* ScCu4Ga3O8 (P2/m), neutral O vacancy (site 3 of 4), 32-atom cell: HSE06 hybrid DFT theoretical widest gap near the Fermi level 2.589 eV, theoretical gap between filled and empty levels 2.589 eV
* AgTl3Te2 (P21/c), Hg substituting for Tl (12-fold site), 1 in 12: r2SCAN meta-GGA theoretical widest gap near the Fermi level 0.842 eV, theoretical gap between filled and empty levels 0.000 eV
* stannite copper zinc germanium sulfide, Se_Zn, 1 in 4: DD-RSH-CAM theoretical widest gap near the Fermi level 1.847 eV, theoretical gap between filled and empty levels 1.847 eV [expt.: undoped Cu2ZnGeS4 (stannite, I-42m): band gap = 2.25 eV (300 K, direct)]
* orthorhombic In2Al2NP3 (Pmm2), neutral Va_Al, 32-atom cell: MVS (remark: doubtful: the moment doesn't fit the electron count, so bands are partly filled on this k-mesh) theoretical widest gap near the Fermi level 0.644 eV, theoretical gap between filled and empty levels 0.000 eV
* rhombohedral CsNbCl6 (cesium hexachloroniobate(V)) (R-3m), W_Nb, 1 in 4: SCAN+rVV10 (remark: doubtful: the run may have ended in a false, metastable or unconverged electronic or spin state) theoretical widest gap near the Fermi level 1.818 eV, theoretical gap between filled and empty levels 0.000 eV
* LaScGeO5 (C2/c): TASK theoretical widest gap near the Fermi level 5.491 eV, theoretical gap between filled and empty levels 5.491 eV
* orthorhombic Al6As5Sb (Pmm2), Si_Al (site 1 of 4), 1 in 12: HSE06 hybrid DFT theoretical widest gap near the Fermi level 1.225 eV, theoretical gap between filled and empty levels 0.000 eV
* Li2PdI6, two-dimensional crystal: r2SCAN+rVV10 theoretical widest gap near the Fermi level 0.965 eV, theoretical gap between filled and empty levels 0.965 eV
* RbK2TeH (P4/mmm): HSE06 hybrid DFT theoretical widest gap near the Fermi level 3.510 eV, theoretical gap between filled and empty levels 3.510 eV
* trigonal Sn3PtS4Se4 (P3m1): HSE06 hybrid DFT theoretical widest gap near the Fermi level 0.801 eV, theoretical gap between filled and empty levels 0.801 eV
* InGa7P8 (R3m), Si substituting for Ga (site 3 of 7), 1 in 21: r2SCAN meta-GGA theoretical widest gap near the Fermi level 1.071 eV, theoretical gap between filled and empty levels 0.000 eV
* monoclinic ordered Hg0.375Zn0.625S0.5Te0.5 (Pm), neutral S_Hg (next to 4 S), 32-atom cell: HSE06 hybrid DFT theoretical widest gap near the Fermi level 0.879 eV, theoretical gap between filled and empty levels 0.879 eV
* monoclinic CdZn2SeTe2 (Cm), P_Te (next to 2 Cd and 2 Zn), 1 in 12: PBEsol+D3 theoretical widest gap near the Fermi level 0.786 eV, theoretical gap between filled and empty levels 0.000 eV
* monoclinic BiBO3 (bismuth orthoborate) (P2_1/c), Hf_Bi, 1 in 8: HSE06 hybrid DFT theoretical widest gap near the Fermi level 2.256 eV, theoretical gap between filled and empty levels 1.774 eV, net spin moment of the cell 1 μB, largest spin moment on one atom 0.206 μB
* Mg3Ga2O6 (R3m), neutral O vacancy (site 3 of 6), 33-atom cell: r2SCAN+D4 theoretical widest gap near the Fermi level 2.488 eV, theoretical gap between filled and empty levels 2.488 eV
* rhombohedral NiO (nickel oxide) (R-3m), Si_O, 1 in 32: DFT (PBEsol) theoretical widest gap near the Fermi level 0.203 eV, theoretical gap between filled and empty levels 0.203 eV [expt.: undoped NiO (R-3m): band gap = 3.5 eV (4 K, optical reflectivity)]